Simulation summary

Q: What does optB86b-vdW give for germanium carbide (space group P6_3/mmc)?
A: The electron band mass is 0.49 m_0.

Task: estimate the GW (G₀W₀@PBE) result for arsenic pentafluoride (space group I4/m) (+1% biaxial strain in (001), no Poisson relaxation).
Answer: computed lowest direct bandgap 7.901 eV

Q: What does EAM (force field) give for Au1 Pd1 Ta6 (space group Pm-3)?
A: The Voigt–Reuss–Hill shear modulus is 48.85 GPa, the Hill Young's modulus EH is 134.2 GPa, the elastic constant C11 is 294.1 GPa, the elastic constant C12 is 118.8 GPa and the elastic constant C44 is 32.33 GPa.

Q: What does r2SCAN give for Cd7 Pb1 (space group P4/mmm)?
A: The density ρ is 8.899 g cm⁻³, the average nearest-neighbor distance is 3.128 Å, the lattice parameter a is 4.525 Å, the c is 9.061 Å and the Pb-site bond length averaged over the 12 nearest neighbours is 3.267 Å.

Task: estimate the CHGNet 0.3.0 (machine-learned potential) result for Cd1 Ni3 O4 (space group Pm-3m).
Answer: bulk elastic modulus 192 GPa

Task: estimate the r2SCAN+D3(BJ) result for neodymium oxytelluride (space group P-3m1).
Answer: ΔHf -3.2 eV per atom

Task: estimate the PBEsol result for As2 K2 Pb1 Zn1 (space group P-6m2).
Answer: ΔHf -0.2 eV per atom

Task: estimate the GFN1-xTB (tight binding) result for Mo2 S5 Se3 W2 (space group P3m1) (+3.6% biaxial strain in (0001), no Poisson relaxation) (remark: doubtful: it relaxed to a cell whose proportions differ from the given one's by over 8%).
Answer: strain energy per atom 27.69 meV atom⁻¹ and mean in-plane stress σ∥ (positive = tensile) 6.401 GPa

Task: estimate the PBEsol result for Al1 As4 Ga3 (space group Pmm2) (-2% (100) biaxial strain).
Answer: directional harmonic mean hole mass ⟨1/mh*⟩⁻¹ 0.130 m_0, strain energy per atom 8.996 meV atom⁻¹ and mean in-plane stress σ∥ (positive = tensile) -3.123 GPa

Task: estimate the vdW-DF-C09 result for R8 silicon (space group R-3).
Answer: V/N 18 Å³ per atom
Experiment gives Si (Fd-3m) a volume of 20.02 Å³/atom (298 K, diffraction).

Task: estimate the PBE result for FeB-type titanium monosilicide (space group Pnma) (sheared by +3.6% between the [100] and [010] axes).
Answer: DOS within ~0.2 eV of EF 0.318 states/eV per atom, strain energy per atom 8.872 meV atom⁻¹ and shear stress 5.281 GPa

Q: What does PW91 give for AuIn (space group P3m1) (-1% biaxial strain in the (0001) plane)?
A: The DOS within ~0.4 eV of EF is 0.339 states/eV per atom.